DFT results

According to r2SCAN+rVV10, Y4Sb3S [Cmmm] has an electrons per atom (filled shells, S 3p) of 4.8 and a band centre from the Fermi level (filled shells, S 3p) of -4.91 eV.
According to r2SCAN, NbTiGe2Sb2 [P4mm] has a resistivity times mean free path along worst axis of 84.8 ×10⁻¹⁶ Ω m².
At the HSE06 level, CsRuP2O8 [R-3] shows a calculated band gap of 2.01 eV.
At the r2SCAN level, InCo4Nb [F-43m] shows a permittivity at 633 nm (ε1) of -1.4 and a permittivity at 633 nm (ε2) of 23.
At the r2SCAN level, Mn2CaAsN [Cmcm] shows a net magnetic moment of 0.00 μB per atom.
According to r2SCAN+SOC, Hg3Te2Br2 [I213] has a valence spin splitting of 12 meV and a conduction spin splitting of 17 meV.
According to r2SCAN+rVV10 shifted to the HSE06 gap, CsGeIBr2 [P4/mmm] has a refractive index at long wavelengths of 2.81, an electronic permittivity of 7.92, a refractive index at 589 nm of 3.10, a birefringence at long wavelengths of 0.555, a birefringence at 589 nm of 0.444 and an onset of direct absorption at 1 per μm of 0.81 eV.
At the r2SCAN level, LaGeF [Cmcm] shows a width of hyperbolic range of 0.23 eV and a mean interband ε2 from 800 to 2500 nm of 6.1.
At the r2SCAN level, Ag3IrF6 [P21/c] shows a bulk over shear modulus of 10.2, a longitudinal sound speed of 2.90 km/s, a transverse sound speed of 0.85 km/s, a mean sound speed of 0.97 km/s, a Debye temperature of 120 K and a minimum lattice thermal conductivity of 0.44 W/(m K).
At the r2SCAN+rVV10 level, InBi [F-43m] shows a states at the Fermi level per eV per atom of its element (In 5s) of 0.001, a states at the Fermi level per eV per atom of its element (In 5p) of 0.007, a states at the Fermi level per eV per atom of its element (Bi 6s) of 0.00 and a states at the Fermi level per eV per atom of its element (Bi 6p) of 0.036.
According to r2SCAN+rVV10, Cd2Mg2RbAs3 [R-3m] has an electron density of states mass of 0.084 m_e, an effective density of conduction states at 300 K of 6.1e+17 per cm³, a distance to the next conduction band of 0.22 eV, a hole mass of 0.40 m_e, a hole density of states mass of 0.92 m_e and an effective density of valence states at 300 K of 2.2e+19 per cm³.
At the r2SCAN level, MnCrVSi [F-43m] shows an interband ε2 (0.5 eV) of 10, an interband ε2 (0.75 eV) of 16, an interband ε2 (1 eV) of 12, an interband ε2 (1.25 eV) of 12, an interband ε2 (1.5 eV) of 17 and an interband ε2 (2 eV) of 23.
At the r2SCAN level, ZnTi4N3 [P63/mmc] shows a plasma frequency of 3.14 eV, a rms Fermi velocity of 2.81 ×10⁵ m/s, a resistivity times mean free path of 14.8 ×10⁻¹⁶ Ω m², a lowest plasma frequency of 2.73 eV, a highest plasma frequency of 3.33 eV and a resistivity times mean free path along best axis of 13.0 ×10⁻¹⁶ Ω m².
At the r2SCAN level, IrFe2Cr [I-4m2] shows an electrons per atom (filled shells, Cr 3d) of 5.0, a band centre from the Fermi level (filled shells, Cr 3d) of -2.49 eV, an electrons per atom (filled shells, Fe 3d) of 6.6, a band centre from the Fermi level (filled shells, Fe 3d) of -3.21 eV, an electrons per atom (filled shells, Ir 5d) of 8.1 and a band centre from the Fermi level (filled shells, Ir 5d) of -3.34 eV.
At the r2SCAN+rVV10 level, ordered RbTe0.5Se0.5 [Pnma] shows a field gradient Vzz (Rb) of 4.05 ×10²¹ V/m², a field gradient's asymmetry (Rb) of 0.69, a quadrupole coupling size (Rb) of 13.1 MHz, a highest NQR line (Rb) of 7.03 MHz, a field gradient Vzz (Te) of 101 ×10²¹ V/m² and a field gradient's asymmetry (Te) of 0.02.
According to r2SCAN+U, RbNa2Fe3(P2O7)2Cl [C2/c] has a volume of 13.0 Å³ per atom. In the lab, it shows a volume of 12.99 Å³/atom (293 K, diffraction).
According to r2SCAN+U+rVV10, Cs4LiMn3Br12 [Im-3m] has a mean Bader basin volume (Cs) of 36.3 Å³, a mean Bader basin volume (Li) of 4.1 Å³, a mean Bader basin volume (Mn) of 11.7 Å³ and a mean Bader basin volume (Br) of 35.5 Å³.
According to r2SCAN shifted to the HSE06 gap+SOC, Cs3NbPo4 [I-43m] has a refractive index at long wavelengths of 2.52, an electronic permittivity of 6.33, a refractive index at 589 nm of 2.73, an onset of direct absorption at 1 per μm of 1.24 eV, a calculated onset above band gap of 0.00 eV and an onset of direct absorption at 10 per μm of 1.85 eV.
At the r2SCAN level, Au4MgY2Ca [R-3m] shows a states at the Fermi level of 0.51 per eV per atom.
At the r2SCAN level, Ag6YGe2 [P4/mmm] shows a reflectance (450 nm) of 47 %, a reflectance (550 nm) of 61 %, a reflectance (633 nm) of 65 % and a reflectance (650 nm) of 65 %.
At the r2SCAN level, AgCu8Sc3 [P3m1] shows a nearest neighbours (Cu–Cu) of 2.44 Å, a nearest neighbours (Sc–Cu) of 2.78 Å and a nearest neighbours (Cu–Ag) of 2.85 Å.
According to r2SCAN, AlMg11Sr [C2/m] has a quadrupole coupling size (Al) of 2.75 MHz and a highest NQR line (Al) of 0.815 MHz.
According to r2SCAN, Li4OCl2 [I4/mmm] has a mean Bader basin volume (Li) of 3.4 Å³, a mean Bader basin volume (O) of 17.7 Å³ and a mean Bader basin volume (Cl) of 30.6 Å³.
At the r2SCAN level, ZrFe4Pt [F-43m] shows an interband ε2 (3 eV) of 14 and an interband ε2 (5 eV) of 10.